BaGe₄O₉ [Pnc2]
functional: HSE06 hybrid DFT
computed band gap: 5.12 eV

Sc₂InS [R3̄m]
functional: r2SCAN meta-GGA
shear modulus: 46 GPa
Young's modulus: 117 GPa

DyLuCu₂O₄ [P3̄m1]
functional: HSE06 hybrid DFT
remark: 4f levels left out
computed least direct gap: 4.09 eV

VS3 [P21/m]
functional: r2SCAN+rVV10
computed least direct gap: 0.77 eV

LiMgCuAl [F4̄3m]
functional: r2SCAN meta-GGA
net magnetic moment: 0.00 μB/atom

Ba₂AlTaO₆ [Fm3̄m], neutral oxygen-site vacancy, μ_O at the O-rich limit
functional: r2SCAN meta-GGA
formation energy: 7.00 eV

NiPt2Ag2 [R-3m], (0001) surface, slab: large
functional: learned potential, on a structure that it relaxed and DFT didn't
adsorption energy of O by a learned potential, on a structure that it relaxed and DFT didn't: 2.59 eV
adsorption energy of OOH by a learned potential, on a structure that it relaxed and DFT didn't: 4.44 eV
adsorption energy of O less that of OOH by a learned potential, on a structure that it relaxed and DFT didn't: -1.85 eV

In2Se3 [P31m], no spin
functional: r2SCAN+rVV10
volume: 26.9 Å³/atom
lab value: In2Se3 (R-3m): volume 27.85 Å³/atom (diffraction)

WAl12 [Im-3]
functional: GGA-PBEsol
formation energy: -0.07 eV/atom

In₂₃RuAs₇Te₂₄Se [Cm]
functional: r2SCAN+rVV10
remark: the magnetic order is undecided
largest atomic moment: 1.20 μB
magnetisation: 0.00 T
lead of parallel spins over the best other order: -4 meV per magnetic atom

Nb3W2Si3C [P63/mcm], (21-30) surface
functional: r2SCAN meta-GGA
surface energy: 2.39 J/m2

BiFeF₄ [P4/nnc]
functional: r2SCAN meta-GGA
net magnetic moment: 0.00 μB/atom

Sr₂MgHfO₅ (1 0 0) surface [Ima2]
functional: r2SCAN meta-GGA
ionization energy: 5.29 eV

beta-SeO₂ (1 1 0) surface
functional: r2SCAN+rVV10
ionization energy: 7.78 eV

TiSn₃O₈ [P2/c]
functional: r2SCAN+rVV10
shear modulus: 95 GPa
Young's modulus: 248 GPa

Zr₂ZnGa₅ [I4̄m2]
functional: r2SCAN meta-GGA
bulk modulus: 108 GPa